Computed values

According to HSE06@PBE, SiSSe in I2_12_12_1, orthorhombic has a calculated bandgap energy of 3.51 eV.
At the GGA-PBE level, AgBiSbI in R3m, rhombohedral shows a calculated bandgap energy of 0.00 eV.
At the PBE+D3(BJ) level, Ga5Al3Te8 in P3m1, trigonal shows a calculated bandgap energy of 0.32 eV.
According to LDA, a sheet of SnMoTe4 has a calculated bandgap energy of 0.00 eV.
According to GGA-PBEsol, InGaAl2N4 in P-42m, tetragonal (uniaxial [001] strain of -0.8%) has a calculated bandgap energy of 1.91 eV.
At the GGA-PBEsol level, RuCoAl2 in P4/mmm, tetragonal (ε_biax = -0.8% in the (001) plane) shows a calculated bandgap energy of 0.00 eV.
According to GGA-PBE, Zr2W3Ti3Si8 in Pmm2, orthorhombic (uniaxial [001] strain of +0.5%) has a calculated bandgap energy of 0.00 eV.
At the HSE level, rutile GeO2 in P42/mnm (+2.25% biaxial strain in the (001) plane, other dimensions held) shows a calculated bandgap energy of 2.32 eV. Experiment gives unstrained GeO2 (rutile, P42/mnm) a band gap of 4.68 eV (10 K, optical absorption).